1. Mg2Au6ZnAl (space group P-1): r2SCAN meta-GGA volume 16.9 Å³ per atom
2. Bi2SnS4 (space group C2/m, No. 12): r2SCAN+rVV10 volume 25.5 Å³ per atom
3. Sc5AgIn4 (space group P4/mmm): r2SCAN meta-GGA volume 21.9 Å³ per atom
4. Rb3NaIr2O8 (space group C2/m, No. 12): r2SCAN meta-GGA volume 18.2 Å³ per atom
5. Zr6PdIn2 (space group P-62m, No. 189): r2SCAN meta-GGA volume 22.2 Å³ per atom
6. Nb12In3Si (space group Pmmm, No. 47): r2SCAN meta-GGA volume 18.2 Å³ per atom
7. Rh (space group P63/mmc, No. 194): r2SCAN meta-GGA volume 13.7 Å³ per atom [lab value: Rh (Fm-3m): volume 13.75 Å³/atom (diffraction)]
8. CaPbMgCl6 (space group P-31c, No. 163): r2SCAN+rVV10 volume 26.7 Å³ per atom
9. Mn13Ge2 (space group P-1, No. 2): r2SCAN meta-GGA volume 14.8 Å³ per atom
10. Hf3Mn3Ge2Si (space group P-62m): r2SCAN meta-GGA volume 16.2 Å³ per atom
11. BaSr2Zn9 (space group R-3m, No. 166): r2SCAN meta-GGA volume 21.0 Å³ per atom
12. LiV3O3F7 (space group P1, No. 1): r2SCAN+U volume 12.0 Å³ per atom